{"formula": "high-temperature clinoenstatite (MgSiO3)", "sg": "C2/c", "case": "-1% uniaxial strain along [010]", "xc": "rigid-ion Morse (force field)", "average volume per atom [Å3/atom]": 11.0, "experiment": "unstrained MgSiO3 (Pbca): volume = 10.39 Å³/atom (diffraction)"}
{"formula": "Hf2Pb3O7", "sg": "I4/mmm", "case": "1.5 GPa", "xc": "PBEsol", "average volume per atom [Å3/atom]": 14.6}
{"formula": "Hf3NbO8", "sg": "I-42m", "case": "-1% uniaxial strain along [001]", "xc": "MACE-MPA-0 (machine-learned potential)", "average volume per atom [Å3/atom]": 11.1}
{"formula": "Cs2S", "sg": "P42/mnm", "xc": "PBEsol+D3(BJ)", "average volume per atom [Å3/atom]": 48.4, "experiment": "Cs2S (Pnma): volume = 39.93 Å³/atom (diffraction)"}
{"formula": "6H-Ta2Ba4O9", "sg": "P63/m", "xc": "PET-OMAD-S (machine-learned potential)", "average volume per atom [Å3/atom]": 17.5, "experiment": "volume = 17.83 Å³/atom (diffraction)"}
{"formula": "half-Heusler BiPtLu", "xc": "CHGNet 0.3.0 (machine-learned potential)", "average volume per atom [Å3/atom]": 24.8}
{"formula": "YGa2", "sg": "P6/mmm", "xc": "PET-OMAD-S (machine-learned potential)", "average volume per atom [Å3/atom]": 20.2, "experiment": "volume = 21.05 Å³/atom (diffraction)"}
{"formula": "Zn2SbI", "sg": "P3m1", "xc": "PBE+D3", "average volume per atom [Å3/atom]": 31.4}
{"formula": "SnWSe4", "sg": "P-6m2", "case": "(0001) biaxial strain, ε = +1.2%", "xc": "rev-vdW-DF2", "average volume per atom [Å3/atom]": 23.3}
{"formula": "HfZr2VN4", "sg": "Pmm2", "xc": "r2SCAN", "average volume per atom [Å3/atom]": 11.4}
{"formula": "Zn2Cd2STe3", "sg": "Pm", "xc": "Stillinger-Weber (force field)", "average volume per atom [Å3/atom]": 28.5}
{"formula": "Bi2Cs3", "sg": "C2/c", "case": "uniaxial strain ∥ [100]: +0.5%", "xc": "MACE-MPA-0 (machine-learned potential)", "average volume per atom [Å3/atom]": 53.6, "experiment": "unstrained Bi2Cs3 (C2/c): volume = 50.91 Å³/atom (293 K, diffraction)"}